HSE06@PBE predicts that an isolated sheet of Sn2SbPCl2 (remark: doubtful) has an electron affinity of 4.02 eV. DFT-PBE predicts that VTaO4 in I-4m2 (-3% biaxial strain in the (110) plane, other dimensions held) has a calculated band gap of 0.00 eV. PET-OMAD-S (machine-learned potential) predicts that V6BC3 in Amm2, No. 38 has a lowest optical phonon at the zone centre (negative if imaginary) of 237.2 cm⁻¹. DFT-PBE predicts that ZnS in P63/mmc, No. 194 has an energy relative to the P3m1 structure of 338.2 meV/atom. HSE06@PBE predicts that HfSnO4 in I41/a, No. 88 (at 12 GPa) has a calculated band gap of 5.23 eV. DFT-PBE gives Ca2RuO4 in I4/mmm, No. 139 a density of 4.559 g/cm³, a mean distance to the nearest neighbour of 2.044 Å, a lattice constant a of 3.819 Å, a lattice constant c of 12.25 Å and a mean distance from the Ca site to its 9 nearest neighbours of 2.629 Å. MACE-MPA-0+D3(BJ) (machine-learned potential) gives Al2TeSe in R3m a shear modulus (Hill average) of 16.24 GPa, a Young's modulus (Hill average) of 41.19 GPa, an elastic constant C11 of 69.09 GPa, an elastic constant C12 of 23.25 GPa, an elastic constant C13 of 15.96 GPa and an elastic constant C33 of 35.23 GPa. DFT-PBEsol gives ZnTe in P6222 a volume of 25.1 Å³ per atom. Measurements on ZnTe (F-43m) find a volume of 28.22 Å³/atom (diffraction). DFT-r2SCAN predicts that Mg2ZnO3 in P-3m1, No. 164 (+1.2% biaxial strain in the (0001) plane) has a volume of 9.6 Å³ per atom. PBE+D3(BJ) predicts that PtS2 in P-3m1, No. 164 has an elastic constant C44 of 49.13 GPa. DFT-HSE06 predicts that BaSc2Si2 in P4mm, No. 99 has a calculated smallest direct gap of 1.309 eV. DFT-PBE gives SnSi9 in I-4m2 (remark: doubtful: the gap is so narrow that the bands may be inverted) a hole mass (harmonic mean over directions) of 0.210 m_e. DFT-PBE gives ZrCoAs in F-43m, No. 216 an elastic constant C44 of 77.92 GPa, a Poisson's ratio (Hill average) of 0.271, a longitudinal speed of sound in a polycrystal of 5.905 km/s, a transverse speed of sound in a polycrystal of 3.309 km/s and an elastic Debye temperature of 430.1 K. PET-MAD-S 1.6 (machine-learned potential) gives In4B4As3P5 in Pmm2, No. 25 a lowest optical phonon at the zone centre (negative if imaginary) of 45.07 cm⁻¹. PBE+U predicts that Rb2TaVO6 in C2/m has a formation energy of -2.65 eV per atom. DFT-PBEsol gives rock-salt CrN in Fm-3m, No. 225 (remark: not the ground state) a density of states within about 0.2 eV of the Fermi level of 1.176 states/eV per atom, a mean Fermi velocity of 2.475 10⁵ m/s, a spin polarisation near the Fermi level of 57.94 % and a largest spin moment on one atom of 1.643 μB. Experimentally, it has an ordered moment of 2.4 μB (for Cr, in the orthorhombic phase below the Néel point, by neutron diffraction). DFT-PBEsol gives Ba3HfSn2O9 in P4/mmm, No. 123 (+0.5% uniaxial strain along [110]) a hole mass (harmonic mean over directions) of 1.809 m_e, an energy relative to the unstrained cell of 0.214 meV/atom and a uniaxial stress, positive in tension of 1.202 GPa. DFT-PBE gives ScAlO3 in R3, No. 146 a hole mass (harmonic mean over directions) of 1.268 m_e. DFT-PBE predicts that YTaO4 in P-4m2, No. 115 has a volume of 11.6 Å³ per atom. In experiments on YTaO4 (P2/c), the volume is 12.25 Å³/atom (diffraction). PBE+D3(BJ) gives SnBiBr in P3m1, No. 156 (remark: doubtful) a density of states within about 0.2 eV of the Fermi level of 0.443 states/eV per atom. HSE06@PBE gives SiO2 in I4/mmm, No. 139 a calculated band gap of 7.15 eV. Measurements on SiO2 (α-quartz, P3121) find a band gap of 8.9 eV. DFT-PBE predicts that dhcp Al has a density of 2.708 g/cm³, a mean distance to the nearest neighbour of 2.850 Å, a lattice constant a of 2.850 Å, a lattice constant c of 9.406 Å and a mean distance from the Al site to its 12 nearest neighbours of 2.860 Å. In the lab, Al (cubic, Fm-3m) shows a density of 2.7 g/cm³ (293 K). DFT (LDA) predicts that a sheet of Sc2Ge2Se5 (+1% biaxial strain in its plane) has an ionization potential of 5.96 eV. DFT-PBEsol gives IrRhAl2 in P4/mmm a density of 10.93 g/cm³, a mean distance to the nearest neighbour of 2.582 Å, a lattice constant a of 4.221 Å, a lattice constant c of 2.975 Å and a mean distance from the Ir site to its 8 nearest neighbours of 2.582 Å.